DFT results

LDA run on MoWO4 (P4/mmm) (remark: doubtful: a missing or small moment may come from starting with too little spin, or none) finished: largest spin moment on one atom = 1.313 μB
PBEsol run on Mg2Si (P-62m) finished: volume = 19.3 Å³ per atom; vs expt.: Mg2Si (Fm-3m): volume 21.34 Å³/atom (diffraction)
PBEsol run on Ag2CuSiSSe3 (Cm), on the lattice of Ag2CdSiSSe3 finished: density of states within about 0.2 eV of the Fermi level = 0.737 states/eV per atom
PET-OMat-S (machine-learned potential) run on Cu2AuIn (P4/mmm) finished: shear modulus (Hill average) = 29.47 GPa, Young's modulus (Hill average) = 81.06 GPa, elastic constant C11 = 148.1 GPa, elastic constant C12 = 86.80 GPa, elastic constant C13 = 99.31 GPa, elastic constant C33 = 115.2 GPa